Calculated properties

Ni2AsBi (space group P-6m2), (11-20) surface plane, 3.8 Å film | GGA-PBE | work function φ 4.1 eV
TiMoSi2 (space group P2_1/m), (010) surface plane, 5.9 Å film | DFT-LDA | average nearest-neighbor distance 2.423 angstrom | extent of the slab's atomic coordinates along the surface normal 4.157 angstrom | shortest nearest-neighbor distance 2.379 angstrom
Fe3Ni2 (space group C2/m), (110) surface plane, 7.5 Å film | EAM (force field) | surface formation energy 1.8 J/m²
B2 IrAl, (110) surface plane, 10.5 Å film | GGA-PBE | work function φ 5.1 eV
ZrTiO4 (space group Pmma) | SevenNet-0 (machine-learned potential) | volume per atom 13 Å3/atom
CrSn2, (0001)-oriented slab, about 7 Å thick, with Mo for the outermost Cr | GGA-PBEsol | total magnetic moment per atom 0.5 μB/atom
NaMnO2 (space group P2/c), Pb replacing Na, 1 in 8 | r2SCAN+rVV10 (remark: doubtful: the moment doesn't fit the electron count, so bands are partly filled on this k-mesh) | calculated largest spacing between adjacent energy levels near the Fermi level 1.275 eV | calculated E_LUMO − E_HOMO 0.000 eV
CdZnTe2 (space group R3m), (11-20) surface plane, 8.9 Å film | PBE+D3 | calculated min. direct gap 1.643 eV
AlB3P4 (space group C2/m), nanosheet, 2 layers | rVV10 | average nearest-neighbor distance 1.938 angstrom | thickness between the outermost atoms 10.81 angstrom | mean spacing of neighbouring layers 7.194 angstrom
rock-salt TaC (space group Fm-3m), (001) surface plane, 11.2 Å film | r2SCAN meta-GGA | work function φ 3.6 eV [experiment: work function 4.3 eV ((001) face, experiment quoted from Aizawa)]
BaSi (space group Cmcm), (100) surface plane, 10.1 Å film | GGA-PBE | average nearest-neighbor distance 2.895 angstrom | extent of the slab's atomic coordinates along the surface normal 7.825 angstrom | shortest nearest-neighbor distance 2.443 angstrom
HfSn2TeS4Se, nanosheet | GGA-PBE | electronic density of states near the Fermi level (within about 0.4 eV) 0.162 states/eV per atom
ScInAlN3 (space group P3m1), neutral N vacancy (next to 3 In and 3 Sc), 24-atom cell | HSEsol | calculated largest spacing between adjacent energy levels near the Fermi level 1.666 eV | calculated E_LUMO − E_HOMO 0.211 eV | net spin magnetisation per cell 1 μB | highest spin magnetic moment among all atomic sites 0.118 μB
ScZnAlO4 (space group R3m) | GGA-PBEsol | elastic tensor component C33 304.6 GPa | elastic tensor component C44 63.37 GPa
CoNi2Al3 (space group P-3m1) | GGA-PBE (remark: doubtful) | intraband plasma frequency ωp (isotropic average) 5.448 eV | bare c-axis plasma frequency ωp,c 5.474 eV
Ge7Si (space group C2/m), (001) surface plane, 8.0 Å film, hydrogen-capped | r2SCAN meta-GGA | ionization energy 4.6 eV
CuPt-ordered GaAlAs2, (11-20) surface plane, 4.0 Å film | HSE06 hybrid DFT | calculated bandgap 2.4 eV
InGaSe2 (space group Cm), nanosheet, 1 layer | PBE+D3(BJ) | mh* (harmonic average over directions) 2.672 m_0
FeB-type TiSi | MS2 | calculated bandgap 0.0 eV [experiment: band gap 0 eV (metallic, no gap)]
monoclinic Ga2O3, (100) surface plane, 17.9 Å film | revPBE | CBM depth below vacuum 4.5 eV [experiment: electron affinity 4 eV (single crystal, (100) face, photoemission spectroscopy)]
ScLuAl2O6 (space group P-3m1), Cl replacing O (site 1 of 3), 1 in 18 | PBE+rVV10L (remark: doubtful: it includes the strain energy of another functional's geometry) | substitutional energy 5.6 eV
alpha-PtO2 (space group P-3m1), nanosheet, 1 layer | WC | ionization energy 7.2 eV
Cd3SSe2 (space group R3) | MACE-MPA-0 (machine-learned potential) | volume per atom 29 Å3/atom
Fe2PtCo (space group Pmmm), (110) surface, 6.3 Å film | GGA-PBEsol | electronic density of states near the Fermi level (within about 0.2 eV) 0.813 states/eV per atom | highest spin magnetic moment among all atomic sites 2.928 μB